Calculated properties

| Compound | Space group | Case | Functional | Remark | Volume [Å³/atom] | observed |
|---|---|---|---|---|---|---|
| C5N4 | R3c | at 1.5 GPa | HSE06+D3 | - | 13.2 | - |
| orthorhombic YAt3 | Cmcm, orthorhombic | - | HSE06+D3(BJ) | - | 36.7 | - |
| Pb2Sn2SSe3 | Pmm2 | -1.5% uniaxial strain along [010] | GGA-PBEsol | - | 26.3 | - |
| trigonal GaAlBP3 | P3m1, trigonal | - | rSCAN | - | 17.6 | - |
| monoclinic In2Ga2AsP2Sb | P2, monoclinic | - | GGA-PBEsol | - | 25.4 | - |
| RbI | F-43m | - | r²SCAN | - | 71.5 | RbI (Fm-3m): volume 49.47 Å³/atom (diffraction) |
| tetragonal MnFe2Al3 | P4/mmm, tetragonal | - | AM05 | - | 11.8 | - |
| MgCd4SeS4 | I-4 | - | vdW-DF3-opt2 | - | 25.5 | - |
| monoclinic ScSBr | C2/m, monoclinic | - | rVV10 | - | 28.0 | - |
| Fr2Mn2BrCl5 | Amm2 | - | GGA-PBEsol | not the ground state | 29.2 | - |
| Ti2CuB2 | Cmmm | - | SOGGA | - | 10.5 | - |
| tetragonal SiGe3S8 | I-42m, tetragonal | - | rVV10 | - | 22.4 | - |
| orthorhombic MgTaPt6 | Cmmm, orthorhombic | - | vdW-DF2 | - | 17.3 | - |
| Sr2GaNbO6 | Fm-3m | - | MACE-MPA-0+D3(BJ) (machine-learned potential) | - | 12.5 | - |
| CdHgS2 | Pmc21 | - | PET-OMat-S (machine-learned potential) | - | 26.6 | - |
| MgHgS2 | P3m1 | - | PET-OMAD-S (machine-learned potential) | - | 23.9 | - |